Simulation summary

crystal & symmetry & system & method & remark & result & measured \\
\hline
HgZnGaSb$_{2}$ & P2/m & - & PET-OMat-S (machine-learned potential) & - & formation enthalpy 0.1 eV atom⁻¹ & - \\
Co & Fm-3m & - & DFT-PBEsol & - & mean atomic volume 10 Å³ per atom & volume 11.13 Å³/atom (291 K, diffraction) \\
Ca2MgPbGe2 & I-4 & - & DFT-PBEsol & - & mean atomic volume 28 Å³ per atom & - \\
CoSn$_{2}$ & I4/mcm & (001) plane strained biaxially by +3% & PET-OMat-S (machine-learned potential) & - & E(ε) − E(0) 19.21 meV atom⁻¹; direction-averaged in-plane stress σ$_{ip}$ (positive for tension) 5.191 GPa & - \\
B1 CdS & - & - & r2SCAN+D3(BJ) & - & formation enthalpy -0.8 eV atom⁻¹ & CdS (wurtzite, P63mc): formation enthalpy -144.3 kJ/mol (298 K) \\
TaNbP$_{2}$ & Imm2 & (001) plane strained biaxially by +2% & DFT-PBE & - & E(ε) − E(0) 14.24 meV atom⁻¹; direction-averaged in-plane stress σ$_{ip}$ (positive for tension) 7.045 GPa & - \\
MnFeCo$_{6}$ & P4/mmm & - & MACE-MPA-0 (machine-learned potential) & without LO-TO splitting & highest Γ-point phonon frequency 217 1/cm & - \\
In$_{2}$AlGaO$_{6}$ & P$\bar{6}$m2 & - & DFT-PBEsol & - & mean atomic volume 11 Å³ per atom & - \\
Ta$_{2}$GeSn & P3m1 & - & DFT (LDA) & - & electronic DOS in a window of about ±0.2 eV centered on the Fermi energy 0.540 states/eV per atom; avg. Fermi velocity v$_{F}$ 4.182 10⁵ m/s & - \\
Li3Bi & P63/mmc & -0.8% uniaxial strain along [0001] & DFT-PBE & - & m$_{e}$* 0.28 m_0 & - \\
NiIrCl$_{6}$ & C2 & ε_[100] = -3%, uniaxial & DFT (LDA) & - & mean atomic volume 19 Å³ per atom & - \\
HgZn$_{2}$SeTe$_{2}$ & P3m1 & - & DFT-PBE & - & lowest optical-branch frequency at the BZ center (negative for an imaginary mode) 23.14 1/cm & - \\